GGA-PBEsol run on Zr2SbP (P6_3/mmc) finished: E_form = -1.23 eV atom⁻¹
HSE06+D3(BJ) run on In2SnGeTe6 (P31m) finished: bulk modulus B0 = 34 GPa
rVV10 run on H2InI5 (P1) (remark: doubtful) finished: average electron effective mass = 0.65 m_e
MACE-MPA-0+D3(BJ) (machine-learned potential) run on zirconium trisulphide (P2_1/m), +2.25% uniaxial strain along [100], other dimensions held (remark: without LO-TO splitting) finished: top zone-centre optical mode = 494 cm^-1 [experiment: unstrained ZrS3 (P21/m): highest zone-centre phonon = 530 cm⁻¹ (Raman)]
r²SCAN run on beta-cristobalite silicon(IV) oxide (I-42d), -2% uniaxial strain along [110] (remark: doubtful: two programs disagree under PBEsol) finished: direction-averaged lattice contribution to the thermal conductivity at 300 K = 14.25 W/m·K, c-axis κ_lat at 300 K = 13.34 W/m·K, direction-averaged lattice contribution to the thermal conductivity at 300 K with every element isotopically pure = 14.28 W/m·K [experiment: unstrained SiO2 (P3121): thermal conductivity = 10.4 W/(m K) (single crystal, along c, 300 K, TPRC recommended value from compiled measurements); unstrained SiO2 (amorphous, fused silica (transparent)): thermal conductivity = 1.38 W/(m K)]
SCAN+rVV10 run on LaAgTe2 (R-3m) finished: E_form = -1.02 eV atom⁻¹
GGA-PBEsol run on HfSc2MgO6 (R3) finished: C33 = 245.8 GPa, C44 = 80.16 GPa, Voigt-Reuss-Hill Poisson ratio ν_VRH = 0.297, polycrystalline longitudinal sound velocity = 7.032 km/s, transverse elastic wave velocity in the polycrystal = 3.781 km/s, ΘD (elastic) = 557.2 K
vdW-DF2 run on Ga2Al2N3P (P3m1), -0.8% biaxial strain in the (0001) plane finished: density of states N(E) averaged over approximately EF ± 0.2 eV = 0.057 states/eV per atom, strain energy = 1.623 meV/atom, half-trace of the in-plane stress tensor (compression negative) = -2.287 GPa
GGA-PBEsol run on Mg4K2Cs2SbAs3 (I4mm) finished: volume = 30.0 Å^3/atom
LDA run on MgVI4 (R-3m), +3.6% uniaxial strain along [11-20] finished: volume = 30.6 Å^3/atom
PBEsol+SOC run on AlCo4Si3 (Im-3m) finished: total magnetic moment per atom = 0.33 μB per atom
HSE run on Cu2LaMgP2 (P-3m1) finished: calculated electronic band gap = 0.00 eV